DFT results

At the GGA-PBE level, HZO (space group Pmn2_1) (under 2 GPa) shows a lattice constant a of 3.239 Å, a lattice constant b of 9.726 Å, a lattice constant c of 4.862 Å, a density of 7.237 g/cm³ and a mean distance to the nearest neighbour of 2.094 Å.
According to GGA-PBE, rutile germanium dioxide (+1% equibiaxial strain in (100)) has a volume of 9.8 Å³/atom. Experimentally, unstrained GeO2 (P42/mnm) has a volume of 9.23 Å³/atom (diffraction).
According to PET-MAD-S 1.6 (machine-learned potential), TiNbAl6 intermetallic (space group P4/mmm) has a lowest optical phonon at the zone centre (negative if imaginary) of 154.9 cm⁻¹.
According to vdW-DF, sinoite (disilicon dinitride oxide) has a formation energy of -1.64 eV/atom. In the lab, Si2N2O (Cmc21) shows a formation enthalpy of -887.5 kJ/mol (sinoite, 298.15 K).